Calculated properties

ordered Sn0.2Si0.8C (P3m1) (+3% uniaxial strain along [11-20]) was studied in GFN1-xTB (tight binding), where its average volume per atom equals 11.9 Å³/atom.
Within GGA-PBEsol, HfGeSi4N8 (Pm) is found to have an average volume per atom of 11.8 Å³/atom.
In experiments on unstrained Sn (I4/mmm), the volume is 29.51 Å³/atom (diffraction). Within LAK, bct Sn (I4/mmm) (+2.4% biaxial strain in the (110) plane) is found to have an average volume per atom of 30.3 Å³/atom.
Within vdW-DF-C09, lithium cobalt oxide (LiCo3O6) (C2/m) (+1% biaxial strain in the (001) plane) is found to have an average volume per atom of 9.7 Å³/atom.
In experiments on Mg3P2O8 (P21/c), the volume is 12.24 Å³/atom (296 K, diffraction). farringtonite Mg3P2O8 (P2_1/c) was studied in PBE+D3(BJ), where its average volume per atom equals 12.3 Å³/atom.
When KLaO2 (R-3m) is measured, the volume is 18.49 Å³/atom (diffraction). potassium lanthanum oxide (KLaO2) (R-3m) was studied in PET-OMat-S (machine-learned potential), where its average volume per atom equals 19.0 Å³/atom.
ordered Sn0.25Si0.75 (R3m) was studied in GGA-PBE, where its average volume per atom equals 24.0 Å³/atom.
ordered WS1.5Se0.5 (P-3m1) was studied in SevenNet-0+D3(BJ) (machine-learned potential), where its average volume per atom equals 18.1 Å³/atom.